At the DFT-PBEsol level, Co3Si (space group P63/mmc, hexagonal) (under uniaxial strain of -1.2% in the [0001] direction) shows a volume of 10 Å³ per atom.

According to PET-OMAD-S (machine-learned potential), Mg2STe (space group P3m1) (+1.5% biaxial strain in the (0001) plane) has a volume of 28 Å³ per atom.

According to DFT-r2SCAN, ordered CaSe0.8Te0.2 (space group I4/m, tetragonal) (-1% biaxial strain parallel to (001)) has a volume of 27 Å³ per atom.

According to BEEF-vdW, Hf3SnO8 (space group I-42m, tetragonal) has a volume of 12 Å³ per atom.

At the PET-OMAD-S (machine-learned potential) level, W2Cu (space group Fmmm, orthorhombic) shows a volume of 14 Å³ per atom.

According to DFT-PBEsol, Y2SeS (space group R3m) has a volume of 22 Å³ per atom.

According to r²SCAN+D3(BJ), HfZrS4 (space group P-3m1) (2 + 2 superlattice) has a volume of 22 Å³ per atom.

At the DFT-PBEsol level, TaNbAs4 (space group Cm) (-3% uniaxial strain along [001]) shows a volume of 17 Å³ per atom.

At the DFT-r2SCAN level, KNi2Se2 (space group I4/mmm, tetragonal) shows a volume of 20 Å³ per atom. When it is measured, the volume is 20.49 Å³/atom (diffraction).

According to DFT-r2SCAN, RbHS (rubidium bisulfide) (space group Cmcm, orthorhombic) (-2% biaxial strain parallel to (001)) has a volume of 25 Å³ per atom.

At the optPBE-vdW level, NaIO3 (sodium iodate) (space group R3c, rhombohedral) shows a volume of 16 Å³ per atom. When NaIO3 (Pna21) is measured, the volume is 14.94 Å³/atom (diffraction).

At the DFT-PBEsol level, NbCo2Cu (space group Fm-3m, cubic) (-0.75% biaxial strain parallel to (001)) shows a volume of 12 Å³ per atom.